tripotassium orthovanadate (Pnma, #62) / r2SCAN meta-GGA / volume: 17.4 Å3/atom [experimental value: K3VO4 (I-42m): volume 17.82 Å³/atom (diffraction)]
Sr3SnSe4 (Pmm2, #25) / r2SCAN+rVV10 / volume: 29.9 Å3/atom
beryllium silicon nitride (Pna2_1, #33) / r2SCAN meta-GGA / volume: 8.5 Å3/atom
perovskite potassium trifluoromagnesate (Pm-3m, #221) / r2SCAN meta-GGA / volume: 12.5 Å3/atom [experimental value: volume 12.67 Å³/atom (diffraction)]
ThPd2 (Cmcm, #63) / r2SCAN meta-GGA / volume: 20.8 Å3/atom
ThZrSb (I4/mmm) / r2SCAN+rVV10 / volume: 26.9 Å3/atom
BaSr2Pt3 (P-62m, #189) / r2SCAN+rVV10 / volume: 28.0 Å3/atom
YCCl (C2/m, #12) / r2SCAN+rVV10 / volume: 19.7 Å3/atom